DFT results

cubic Hg3Sb2 (Pn-3m, cubic) was studied in PBE+D4 (remark: doubtful), where its density of states within about 0.2 eV of the Fermi level equals 0.458 states/eV per atom.
Within WC, rhombohedral Ni3Cu3Sn2 (R3m, rhombohedral) (at 6 GPa) is found to have a density of states within about 0.2 eV of the Fermi level of 0.444 states/eV per atom.
delafossite AuAlO2 (R-3m, rhombohedral) (at 6 GPa) was studied in DFT (PBE) (remark: doubtful), where its density of states within about 0.2 eV of the Fermi level equals 0.042 states/eV per atom.
Within DFT (PBE), hexagonal Zr6CoAl2 (P-62m, hexagonal) (+4.5% uniaxial strain along [11-20]) (remark: doubtful: the k-mesh, or the interpolation on it, may be too coarse) is found to have a density of states within about 0.2 eV of the Fermi level of 1.132 states/eV per atom.
Within DFT (LDA), 3R-TaS2 is found to have a density of states within about 0.2 eV of the Fermi level of 0.728 states/eV per atom and a mean Fermi velocity of 2.873 10⁵ m/s.
CoPt3Si4 (Pm) (+3% shear strain between [010] and [001]) was studied in DFT (PBEsol), where its density of states within about 0.2 eV of the Fermi level equals 0.265 states/eV per atom, its energy relative to the unstrained cell equals 4.493 meV/atom and its shear stress equals 3.445 GPa.
Within DFT (r2SCAN), tetragonal TaNbCN (P4/mmm, tetragonal) (+1.5% uniaxial strain along [001]) is found to have a density of states within about 0.2 eV of the Fermi level of 0.386 states/eV per atom, a mean Fermi velocity of 8.512 10⁵ m/s, an energy relative to the unstrained cell of 4.651 meV/atom and a uniaxial stress, positive in tension of 8.753 GPa.
orthorhombic ordered RuCl1.5Br1.5 (Amm2, orthorhombic) (+1.6% biaxial strain in the (001) plane) was studied in r2SCAN+rVV10, where its density of states within about 0.2 eV of the Fermi level equals 0.754 states/eV per atom.
Within rSCAN, orthorhombic ScTaGa2As2 (F222, orthorhombic) (+1.5% biaxial strain in the (100) plane) is found to have a density of states within about 0.2 eV of the Fermi level of 0.383 states/eV per atom.
Within AM05, epsilon-Fe3N is found to have a density of states within about 0.2 eV of the Fermi level of 0.805 states/eV per atom, a spin polarisation near the Fermi level of -48.82 % and a largest spin moment on one atom of 2.081 μB. In the lab, it shows an ordered moment of 2.2 μB (powder, for Fe, 4.2 K, time-of-flight neutron diffraction).
Within DFT (LDA), rhombohedral ScTe2Sb3Se (R3m, rhombohedral) (-3% biaxial strain in the (10-10) plane, other dimensions held) (remark: doubtful) is found to have a density of states within about 0.2 eV of the Fermi level of 0.149 states/eV per atom.
orthorhombic MgAl3 (Cmmm, orthorhombic) (+3% biaxial strain in the (001) plane) was studied in DFT (PBEsol), where its density of states within about 0.2 eV of the Fermi level equals 0.406 states/eV per atom and its mean in-plane stress, positive in tension equals 2.262 GPa.
Nb2O3Se (P3m1) (+1.5% biaxial strain in the (0001) plane) was studied in DFT (r2SCAN), where its density of states within about 0.2 eV of the Fermi level equals 0.983 states/eV per atom.
Within DFT (PBE), trigonal ordered Si1.5Sn0.5C (P3m1, trigonal) (+2.4% biaxial strain in the (0001) plane) is found to have a density of states within about 0.2 eV of the Fermi level of 0.056 states/eV per atom, an energy relative to the unstrained cell of 11.88 meV/atom and a mean in-plane stress, positive in tension of 4.911 GPa.
Hg2Cd (I4/mmm) was studied in SCAN, where its density of states within about 0.2 eV of the Fermi level equals 0.270 states/eV per atom.
Ta3NbC4 (C2/m) (+2% biaxial strain in the (001) plane) was studied in DFT (PBEsol), where its density of states within about 0.2 eV of the Fermi level equals 0.343 states/eV per atom, its energy relative to the unstrained cell equals 18.79 meV/atom and its mean in-plane stress, positive in tension equals 13.32 GPa.